{"formula": "Y2NbVSe8", "sg": "I-4", "xc": "vdW-DF", "remark": "doubtful: the cell and its end members may not have kept one structure", "YVSe4–YNbSe4 mixing energy (I41/a endmembers as reference) [meV per atom]": 2.227}
{"formula": "Y3N2", "sg": "R-3m, #166", "case": "V_Y (q = 0) (3-fold site), 35-atom supercell", "xc": "r2SCAN-L", "DOS within ~0.4 eV of EF [states/eV per atom]": 0.563}
{"formula": "FeNi", "sg": "I41/amd, #141", "xc": "GGA-PBEsol", "V/N [Å^3/atom]": 10.8, "experiment": "FeNi (P4/mmm): volume 11.49 Å³/atom (diffraction)"}
{"formula": "NbTiCN", "sg": "C2/m, #12", "xc": "r2SCAN+rVV10", "ΔEf [eV per atom]": -1.29}
{"formula": "SnAl5Ca2Sr3", "sg": "P-6m2, #187", "case": "V_Ca (q = 0), 33-atom supercell", "xc": "v2-sregTM", "DOS within ~0.4 eV of EF [states/eV per atom]": 0.479}
{"formula": "Al4Ni2PtRu", "sg": "P4mm, #99", "case": "V_Ru (q = 0), 32-atom supercell", "xc": "r²SCAN", "DOS within ~0.4 eV of EF [states/eV per atom]": 0.390}
{"formula": "Mo3VGe5Si3", "sg": "Pm, #6", "case": "Vac_Si (q = 0) (next to 3 Ge, 4 Mo, 2 Si and 1 V), 24-atom supercell", "xc": "r²SCAN", "DOS within ~0.4 eV of EF [states/eV per atom]": 0.434}
{"formula": "TaNbSi2P2", "sg": "P4mm", "case": "neutral P vacancy (next to 1 Nb, 4 P and 4 Ta), 24-atom cell, from the pure elements", "xc": "GGA-PBEsol", "defect formation energy [eV]": 2.84}
{"formula": "Pt2PdZn4", "sg": "I4/mmm", "case": "neutral Pd vacancy, 28-atom cell", "xc": "r2SCAN+SOC", "DOS within ~0.4 eV of EF [states/eV per atom]": 0.254}
{"formula": "AgLa3Mg2", "sg": "C2/m, #12", "case": "Y_La (next to 4 Ag, 6 La and 4 Mg), 1/12 substitution", "xc": "r2SCAN+SOC", "DOS within ~0.4 eV of EF [states/eV per atom]": 0.960}
{"formula": "Ni2Pt3Pd3Co4", "sg": "P1, #1", "xc": "EAM (force field)", "B0 [GPa]": 211}
{"formula": "PdLaMgSi2", "sg": "I-4m2, #119", "case": "(100) slab, 8.3 Å thick film", "xc": "r²SCAN", "workfunction [eV]": 3.68}
{"formula": "NaSbS2", "sg": "C2/m", "xc": "CAM-B3LYP", "strong-absorption onset (α = 10 μm⁻¹) [eV]": 4.757, "R at 589 nm [%]": 20.09, "n(589 nm)": 2.625, "extinction coefficient k at 589 nm": 0.000, "n(193 nm)": 3.570, "extinction coefficient k at 193 nm": 2.338}
{"formula": "Hf2SSe3", "sg": "P21/m", "xc": "DFT-LDA", "hole eff. mass (directional harmonic avg.) [m_e]": 0.250}
{"formula": "Pd6Ca2Sb", "sg": "C2/m, #12", "case": "Co_Pd (10-fold site), 1/24 substitution", "xc": "r²SCAN", "energy of substitution [eV]": 1.12}
{"formula": "Ba2AuSb", "sg": "Fm-3m", "case": "(110) surface, 5.7 Å film", "xc": "r²SCAN", "VBM depth below vacuum [eV]": 2.97}
{"formula": "Sn2AuLa5", "sg": "Pbam, #55", "case": "(100) slab, 12.1 Å thick film", "xc": "r²SCAN", "workfunction [eV]": 2.38}
{"formula": "Au2Ca3Sr4", "sg": "C2/m, #12", "case": "(010) slab, 6.2 Å thick film", "xc": "r²SCAN", "γ_surf [J/m2]": 0.52}
{"formula": "AlIn2ScN4", "sg": "P3m1, #156", "case": "In_i (q = 0), 32-atom host supercell, chemical potentials taken from the elemental phases", "xc": "LAK", "remark": "doubtful: it includes the strain energy of another functional's geometry", "defect formation energy [eV]": 8.00}
{"formula": "MnS2", "case": "Fe substituting for Mn in a sheet, 8.33% Fe", "xc": "DFT-LDA", "remark": "doubtful: the moment doesn't fit the electron count, so bands are partly filled on this k-mesh", "calculated energy of the lowest unoccupied state relative to the highest occupied state [eV]": 0.000}
{"formula": "ZnRhScMg", "sg": "F-43m, #216", "case": "(110) slab, 6.8 Å thick film", "xc": "GGA-PBEsol", "workfunction [eV]": 3.94}
{"formula": "InAg2Y3", "sg": "P4/mmm, #123", "case": "(101) slab, 6.8 Å thick film", "xc": "GGA-PBEsol", "γ_surf [J/m2]": 1.28}
{"formula": "Cr6LaS8", "sg": "R-3, #148", "case": "Cl_S (3-fold site), 1/16 substitution", "xc": "PET-MAD-S 1.6 (machine-learned potential)", "energy of substitution [eV]": -0.04}
{"formula": "Nb8Co", "sg": "I4/mmm", "case": "(100) surface, 4.8 Å film", "xc": "GGA-PBEsol", "γ_surf [J/m2]": 2.71}